DFT results

| formula | space group | case | method | remark | result | expt. |
|---|---|---|---|---|---|---|
| beta-tellurium trioxide | - | -3% biaxial strain in the (0001) plane | r2SCAN meta-GGA | doubtful: two programs disagree under PBEsol | orientation-averaged phonon thermal conductivity at room temperature 69.00 W m-1 K-1; basal-plane (⊥ c) lattice thermal conductivity at room temperature 57.79 W m-1 K-1; κph ∥ c at room temperature 91.43 W m-1 K-1; orientation-averaged phonon thermal conductivity at room temperature for isotopically pure material 71.97 W m-1 K-1 | - |
| Mg2 Se1 Te1 | P4/mmm | - | GGA-PBEsol | - | ΔEf -0.99 eV per atom | - |
| Al2 Mg1 Se4 | I4̄ | - | vdW-DF3-opt2 | doubtful | hole effective mass (harmonic mean over directions) 0.498 m0 | - |
| Sr2N2F | C2/c | - | r2SCAN+D3(BJ)+SOC | - | volume per atom 17.5 Å^3/atom | - |
| LiF | Fm-3m | +1.6% biaxial strain in the (110) plane, other dimensions held | DFT-LDA | - | E(ε) − E(0) 1.621 meV/atom; direction-averaged in-plane stress σip (positive for tension) 3.159 GPa | - |
| Ta4 Ti1 | R3̄m | -3.6% biaxial strain in the (0001) plane, other dimensions held | r2SCAN+SOC | - | density of states within about 0.2 eV of the Fermi energy 1.405 states/eV per atom; E(ε) − E(0) 63.36 meV/atom; direction-averaged in-plane stress σip (positive for tension) -17.21 GPa | - |
| In3GaS3Se3 | R3 | - | r2SCAN meta-GGA | - | C44 16.14 GPa; Voigt-Reuss-Hill Poisson ratio ν_VRH 0.367; longitudinal sound speed in the polycrystalline material 4.388 km s⁻¹; transverse elastic wave velocity in the polycrystal 2.011 km s⁻¹; Debye temperature (elastic) 237.4 K | - |
| Cd2YSi2 | I4/mmm | - | PET-MAD-S 1.6 (machine-learned potential) | - | C11 132.4 GPa; C12 46.57 GPa; C13 60.51 GPa; C33 113.1 GPa; C44 -1.39 GPa | - |
| Ga2 Nb1 O8 Ta1 | Cm | - | DFT-LDA | - | calculated electronic band gap 3.69 eV | - |
| Ta2NbRh9 | P-3m1 | - | r2SCAN meta-GGA | - | volume per atom 14.4 Å^3/atom | - |
| CdZn4Se2Te3 | R3m | - | optB88-vdW | - | me* 0.06 m0 | - |
| BaSiSe3 | C2/m | - | HSE06 hybrid DFT | - | me* 0.71 m0 | - |
| Fe2 Mn1 Pd3 | P4/mmm | - | PET-OMat-S (machine-learned potential) | not the ground state | lowest zone-center optical phonon frequency (negative if imaginary) 78.91 cm^-1 | - |
| C1 In2 O1 Ti4 | P3̄m1 | - | GGA-PBEsol | - | electron-phonon resistivity at 300 K 56.8 μΩ·cm | - |
| Al1 As1 B2 P2 | Imm2 | -0.5% biaxial strain in the (100) plane | MACE-MPA-0 (machine-learned potential) | - | E(ε) − E(0) 0.446 meV/atom; direction-averaged in-plane stress σip (positive for tension) -0.943 GPa | - |
| As3 Ga2 In2 P1 | P3m1 | at 6 GPa | PET-MAD-S 1.6 (machine-learned potential) | - | volume per atom 23.0 Å^3/atom | - |
| Cd3 Hg1 S7 Zn3 | R3m | - | DD-RSH-CAM+SOC | - | calculated direct band gap 2.084 eV | - |
| Ge1 Mg1 O6 Te1 | P312 | - | SevenNet-l3i5+D3(BJ) (machine-learned potential) | - | K0 122 GPa | - |
| Li6 O1 Te2 | P3̄m1 | - | r2SCAN+D3(BJ)-ATM | - | lowest zone-center optical phonon frequency (negative if imaginary) 96.43 cm^-1; mean clamped-ion dielectric constant 5.287; orientationally averaged refractive index in the long-wavelength limit 2.299; optical birefringence (extraordinary minus ordinary) 0.078 | - |
| Al5 As4 Sb1 | I4̄ | -1.6% uniaxial strain along [001] | r2SCAN meta-GGA | without LO-TO splitting | ω_max(Γ) 354 cm^-1 | - |
| Al2 Pd1 Pt1 Zr2 | P6̄m2 | - | PBEsol+DMFT | - | highest long-lived on-site d-electron moment in the paramagnetic (PM) phase 0.000 μB; largest instantaneous d-shell magnetic moment 0.770 μB; quasiparticle mass enhancement 1.003 | - |
| Au1 Ba1 Ga3 | I4mm | - | HSE06 hybrid DFT | without LO-TO splitting | ω_max(Γ) 172 cm^-1 | - |
| Mg1 P2 Rb4 | R3̄m | - | SevenNet-0 (machine-learned potential) | - | volume per atom 42.4 Å^3/atom | - |
| MgCdZn2Se4 | I-42m | - | DFT-LDA | doubtful: it includes the strain energy of another functional's geometry | ΔEf -0.74 eV per atom | - |
| CsO (cesium peroxide) | Cmce | +0.75% uniaxial strain along [010] | DFT-LDA | - | E(ε) − E(0) 0.102 meV/atom; axial stress under uniaxial loading (tensile positive) 0.259 GPa | - |
| Cd2 S1 Se1 | I4₁/amd | -0.75% biaxial strain in the (001) plane | GGA-PBEsol | - | lowest zone-center optical phonon frequency (negative if imaginary) 48.31 cm^-1 | - |
| thortveitite (scandium disilicate) | C2/m | +2.4% biaxial strain in the (001) plane, other dimensions held | SevenNet-l3i5 (machine-learned potential) | - | E(ε) − E(0) 14.47 meV/atom; direction-averaged in-plane stress σip (positive for tension) 7.779 GPa | - |
| LaAlCO | P63mc | - | PET-MAD-S 1.6 (machine-learned potential) | without LO-TO splitting | ω_max(Γ) 704 cm^-1 | - |
| Br1 Cl1 Cs1 Hg1 I1 | P2₁/m | - | PET-MAD-S 1.6 (machine-learned potential) | - | K0 7 GPa | - |
| Ga1 H1 O2 | Cmc2₁ | - | HSE06 hybrid DFT | - | calculated electronic band gap 5.19 eV | Ga1 H1 O2 (Pnma): band gap = 5.27 eV (film) |
| F6 Rb2 Zn1 | Fm3̄m | on the lattice of Rb2HgF6 | GGA-PBEsol | doubtful: a missing or small moment may come from starting with too little spin, or none | calculated electronic band gap 0.00 eV | - |
| Au2 Cd1 S4 Si1 | Pmn2₁ | - | vdW-DF-cx | doubtful: it includes the strain energy of another functional's geometry | ΔEf -0.37 eV per atom | - |